When Sc2ZrN [P63/mmc] is calculated with r2SCAN (remark: the magnetic order is undecided), the magnetic moment is 0.14 μB/atom.

We ran r2SCAN on Ag5Cu3S4 [R-3m] and found that its formation energy is -0.14 eV/atom.

We ran r²SCAN+rVV10 on SbCl4F [I-4] and found that its calculated Kane energy of the transition across the least direct gap is 0.03 eV.

We ran HSE06 on strontium metatantalate (SrTa2O6) [P-31m] and found that its calculated least direct gap is 6.06 eV and its calculated band gap with spin-orbit coupling is 6.01 eV. In experiments on SrTa2O6 (Pnma), the band gap is 4.4 eV (powder, diffuse-reflection absorption spectroscopy). In experiments on SrTa2O6 (orthorhombic, Pnma), the band gap is 4.4 eV.

When cubic sodium bismuthide is calculated with r²SCAN+rVV10, the volume is 27.1 Å³/atom.

We ran HSE06 on NaCrSe [P4/nmm] and found that its calculated band gap is 0.30 eV.

We ran r2SCAN on paratellurite (tellurium dioxide) and found that its electron effective mass is 1.07 m_e.

We ran r²SCAN+U on sodium cobalt oxide (NaCoO2) [I-42d] and found that its density is 3.56 g/cm³ and its energy above competing phases is 145 meV/atom.

We ran r²SCAN+rVV10 on HgPdCl6 [P-31c] and found that its field gradient Vzz at Cl is 27.45 10²¹ V/m², its asymmetry η of the gradient at Cl is 0.48, its quadrupole resonance frequency of ³⁵Cl is 28.13 MHz and its quadrupole coupling of ³⁵Cl is 54.23 MHz.

We ran r2SCAN on Li2BaGe [Pmmn] and found that its density is 3.71 g/cm³, its energy above competing phases is -22 meV/atom, its cohesive energy is 2.74 eV/atom and its states at Fermi level is 0.08 per eV per atom.

We ran Boltzmann equation in PET-MAD, on a structure that the potential relaxed and DFT didn't on orthorhombic LaScO3 [Pnma] (temperature: 300) and found that its mean lattice thermal conductivity at 300 K by the Boltzmann equation in a learned potential is 4.20 W/(m K), its mean lattice thermal conductivity with one isotope of each element at 300 K by the Boltzmann equation in a learned potential is 4.21 W/(m K), its mean width of the phonons, as a share of their frequency, at 300 K by the Boltzmann equation in a learned potential is 2.8 %, its share of the lattice thermal conductivity that is tunnelling between modes at 300 K by the Boltzmann equation in a learned potential is 11 %, its share of the heat-carrying phonons' scattering that is by four-phonon collisions at 300 K by the Boltzmann equation in a learned potential is 6 % and its free path beyond which half of the heat is carried at 300 K by the Boltzmann equation in a learned potential is 35.9 nm.

We ran PBEsol with the coupling to phonons on SrCd2Ge2 [I4/mmm] and found that its Sommerfeld coefficient γ is 10.14 mJ/(mol K²).

We ran r2SCAN on CsVWO6 [Ima2] and found that its volume is 14.8 Å³/atom.

We ran r2SCAN on BaZnTiO4 [Cc] and found that its calculated least direct gap is 4.58 eV.

We ran r2SCAN on titanium orthosilicate (TiSiO4) [I-4] and found that its largest coupling of a longitudinal thickness vibration is 1.3 %, its largest longitudinal piezoelectric stress coefficient is 0.14 C/m², its largest transverse coefficient e31,f of a clamped film is 0.17 C/m², its largest harvesting figure e31,f²/ε is 0.7 GPa, its hydrostatic piezoelectric coefficient is 0.0 pC/N and its largest coupling of a shear thickness vibration is 2.3 %.

We ran vdW-DF3-opt2 on molybdenum sulfide selenide (MoSeS) [P3m1] and found that its density is 6.10 g/cm³, its energy above competing phases is 245 meV/atom and its states at Fermi level is 0.36 per eV per atom.